DFT results

crystal & symmetry & system & functional & remark & result & observed \\
\hline
Sr$_{2}$Nb$_{2}$O$_{7}$ (strontium pyroniobate) & C2/m, #12 & (110) slab, 16.9 Å thick layer & HSE03 & - & calculated smallest direct gap 5.312 eV & bulk Sr2Nb2O7 (layered perovskite, Cmc21): band gap = 4.0 eV \\
Ag2 K1 Sb1 Se4 & I$\bar{4}$2m, #121 & (100) slab, 10.5 Å thick layer & DFT-HSE06 & doubtful: the cells may differ in a second way, such as a distortion that only some of them made, so their differences needn't come from the stated change & calculated smallest direct gap 1.673 eV & - \\
orthorhombic thallous bromide & - & 2D sheet, 4 layers thick & DFT-HSE06 & - & calculated smallest direct gap 2.938 eV & bulk TlBr (CsCl structure, Pm-3m): smallest direct gap = 3.02 eV (4.2 K, X6+ to X6-) \\
Y$_{2}$Se$_{3}$ (yttrium sesquiselenide) & C2/c, #15 & - & mBEEF & - & calculated smallest direct gap 2.043 eV & - \\
mercury thallium sulfide (HgTl$_{4}$S$_{2}$) & P$\bar{1}$, #2 & (100) slab, 7.8 Å thick layer & HISS+SOC & - & calculated smallest direct gap 1.583 eV & - \\
cubic Rb$_{3}$Bi & - & (110) slab, 6.3 Å thick layer & HISS+SOC & doubtful: the gap is so narrow that the bands may be crossed or inverted & calculated smallest direct gap 0.043 eV & - \\
barium gold phosphide (Ba$_{2}$AuP) & - & film, in (110) orientation,, thickness t ≈ 8 Å (ordered-cell indices), Sb substitution at the outermost P sites & HISS & - & calculated smallest direct gap 0.509 eV & - \\
S1 Se2 Y2 & Immm, #71 & (010) slab, 11.2 Å thick layer & DFT-PBEsol & - & calculated smallest direct gap 1.204 eV & - \\
Cd2Zn2S3Se & R3m & (11-20) surface, 4.0 Å film & DFT-HSE06 & - & calculated smallest direct gap 3.270 eV & - \\
ordered Cd$_{0.8}$Zn$_{0.2}$O & R3m, #160 & - & HISS & - & calculated smallest direct gap 1.828 eV; hole mass (harmonic mean over directions) 0.754 m_e & Cd0.8Zn0.2O (alloy, Fm-3m): optical gap = 2.52 eV (film, Optical gap) \\
B2 Ba2 Ca1 S6 & C2/m, #12 & (100) slab, 14.9 Å thick layer & DFT-PBEsol & - & calculated smallest direct gap 1.853 eV & - \\
delafossite copper(I) aluminate & R$\bar{3}$m, #166 & (11$\bar{2}$0) slab, 7.1 Å thick layer & DFT-PBEsol & - & calculated smallest direct gap 1.524 eV & - \\
Al1 O3 Si1 & - & film, in (10$\bar{1}$0) orientation,, thickness t ≈ 8 Å (ordered-cell indices), S substitution at the outermost O sites & DFT-PBEsol & - & calculated smallest direct gap 3.182 eV & - \\
ZrSe$_{2}$ (zirconium diselenide) & R$\bar{3}$m, #166 & 2D sheet, 3 layers thick & N12-SX & - & calculated smallest direct gap 1.965 eV & bulk ZrSe2 (P-3m1): smallest direct gap = 1.61 eV \\
Br4 I2 Rb2 Ti1 & C2/m, #12 & (010) slab, 3.7 Å thick layer & N12-SX & - & calculated smallest direct gap 2.495 eV & - \\
Sb$_{2}$S$_{3}$ (antimony(III) sulfide) & P2$_{1}$/m, #11 & - & r²SCAN+D3(BJ) & - & calculated smallest direct gap 1.238 eV & Sb2S3 (Pnma): smallest direct gap = 1.72 eV (single crystal, optical absorption) \\